Simulation summary

According to r²SCAN+U, CuMg11Ni12O24 (space group Cm) has a bulk modulus of 189 GPa. According to GGA-PBEsol, α-quartz silica has a mean atomic volume of 13 A^3/atom. When SiO2 (P3221) is measured, the volume is 12.57 Å³/atom (diffraction). According to r²SCAN, CsPrS2 (space group P63/mmc) (temperature: 300, carriers: electrons, doping: 19) (remark: 4f levels left out) has an AMSET n-type PF_best/PF_worst at room temperature and the optimal doping for the best axis of 1.3, a peak n-type ZT at room temperature with an assumed lattice thermal conductivity of 0.39, a deformation potential Ξ of the conduction band of 3.6 eV, a high-frequency dielectric constant used as input to AMSET of 4.6 and an ε_static as supplied to AMSET of 12.6. At the r²SCAN level, Hf10Ge9TeO40 (space group C2) shows a magnetic moment per atom of 0.0 μB/atom.